Calculated properties

PET-OMat-S (machine-learned potential) gives the indium gallium aluminum nitride InGaAlN3 (space group No. 8) a V/N of 12.7 Å³ per atom.
PBE0@PBE predicts that the gallium aluminum oxide GaAlO3 (space group No. 161) ((10-10) plane strained biaxially by +1.5%) has a calculated direct gap Eg,dir of 6.232 eV. Measurements on GaAlO3 (alloy, R-3c) find a band gap of 6.45 eV (film, XPS energy-loss onset).
MACE-MPA-0 (machine-learned potential) gives the cadmium magnesium oxide CdMg5O6 (space group No. 8) a formation energy of -2.46 eV/atom.
PBEsol gives intermetallic Fe2PtPd (space group No. 123) (remark: doubtful: it includes the strain energy of another functional's geometry) a formation energy of -0.12 eV/atom.
PBE predicts that rock-salt LaTe has an electronic density of states near the Fermi level (within about 0.2 eV) of 0.701 states/eV per atom and an avg. Fermi velocity vF of 6.451 10⁵ m/s.
PBE predicts that BaSrNb2O6 (space group P4/mmm) (+3% biaxial strain in the (100) plane, other dimensions held) has a mean nearest-neighbor separation of 2.245 Å, a shortest O–X distance (X in the first shell) of 2.049 Å and a longest O bond length in the first coordination shell of 2.141 Å.
PET-OMAD-S (machine-learned potential) predicts that Al3P2As (space group No. 44) (+2% uniaxial strain parallel to [001]) has an E(ε) − E(0) of 1.929 meV/atom and a σ (uniaxial, tension positive) of 1.503 GPa.
r2SCAN+rVV10 predicts that the tantalum niobium phosphide TaNbP2 (space group No. 187) (P = 3 GPa) has a V/N of 15.9 Å³ per atom.
PBE predicts that the indium aluminum nitride InAlN2 (space group No. 31) (P = 3 GPa) has a lowest optical phonon frequency at Γ (imaginary shown as negative) of 99.06 cm-1.
PBEsol predicts that FeSi-type RuSi (remark: doubtful: the gap is so narrow that the bands may be inverted) has an orientationally averaged effective hole mass (harmonic average) of 1.376 m0.
PET-MAD-S 1.6 (machine-learned potential) gives the strontium lead fluoride SrPbF4 (space group No. 123) (remark: without LO-TO splitting) a highest phonon wavenumber at q = 0 (without LO–TO splitting) of 334 cm-1.
SevenNet-0 (machine-learned potential) predicts that the calcium magnesium oxide CaMgO2 (space group No. 166) has a V/N of 11.9 Å³ per atom.
PBEsol gives intermetallic Ti2NbCo4Al5 (space group No. 6) an a-axis lattice constant of 5.383 Å, a b-axis lattice constant of 3.676 Å, a cell parameter along the c axis of 8.542 Å, a density of 5.781 g/cm^3, a mean nearest-neighbor separation of 2.535 Å and a conventional unit-cell parameter β of 108.1 degrees.
PBEsol predicts that BaMnPAs (space group No. 139) (P = 0.5 GPa) has a total magnetic moment per atom of 0.00 Bohr magnetons per atom.
GLLB-SC gives wurtzite AlSb (space group P63mc) a calculated Eg of 1.90 eV. Measurements on AlSb (F-43m) find a band gap of 1.65 eV (indirect).
PBEsol gives Mg2GeO4 (space group No. 227) a static εr of 8.4.
r2SCAN gives the lanthanum bismuth aluminum oxide LaBiAl2O6 (space group No. 125) a me* of 0.59 m0.
PBEsol gives a nanosheet of Sn2GeMgO4 an orientationally averaged effective hole mass (harmonic average) of 4.326 m0.
LDA predicts that ScIn2B3N6 (space group P31m) has a me* of 0.53 m0.
PBEsol gives a nanosheet of SnGeBi4Te8 (in-plane uniaxial ε = +1%, ⊥ shortest lattice translation) (remark: doubtful: the k-points may have missed a band edge, or a crossing of bands) an ionization energy of 5.14 eV.
PBE predicts that CoCu2Al (space group P4/mmm) has a density of 7.194 g/cm^3, a mean nearest-neighbor separation of 2.513 Å, an a-axis lattice constant of 3.007 Å, a cell parameter along the c axis of 5.438 Å and an average distance from the Co site to its 14 nearest neighbors of 2.678 Å.
PBEsol predicts that Ga2Al2P3As (space group No. 6) (+2.4% uniaxial strain parallel to [100]) has an a-axis lattice constant of 6.906 Å, a b-axis lattice constant of 3.868 Å, a cell parameter along the c axis of 12.85 Å, a density of 3.547 g/cm^3, a mean nearest-neighbor separation of 2.378 Å and a shortest Ga–X distance (X in the first shell) of 2.359 Å.
HSE06@PBE gives B1 CsF a calculated direct gap Eg,dir of 7.598 eV.
HSE06 gives the hafnium titanium sulfide HfTiS4 (space group No. 164) ((0001) plane strained biaxially by -1%) a calculated direct gap Eg,dir of 1.266 eV.
HSE06 gives W2S3Se (space group P-3m1) a calculated Eg of 1.36 eV.
LDA gives the scandium indium gallium oxide ScIn2GaO6 (space group No. 146) (+1% uniaxial strain parallel to [1-100]) (remark: doubtful) an orientationally averaged effective hole mass (harmonic average) of 1.950 m0.
PBE gives the strontium scandium tantalum oxide Sr2ScTaO6 (space group No. 123) (remark: doubtful) an orientationally averaged effective hole mass (harmonic average) of 1.481 m0.
r2SCAN gives Ge3SiC2 (space group No. 156) (P = 3 GPa) an electronic density of states near the Fermi level (within about 0.2 eV) of 0.261 states/eV per atom.
WC gives NbSi4C3Ge2 (space group No. 156) (P = 9 GPa) a calculated Eg of 0.00 eV.
PET-OMAD-S (machine-learned potential) predicts that TeSe (space group No. 123) has a V/N of 26.2 Å³ per atom.
PET-MAD-S 1.6 (machine-learned potential) gives the tantalum titanium silicide TaTi3Si4 (space group No. 47) a V/N of 14.8 Å³ per atom.
PBEsol predicts that the chromium tungsten molybdenum oxide CrWMo2O12 (space group No. 44) has a formation energy of -1.86 eV/atom.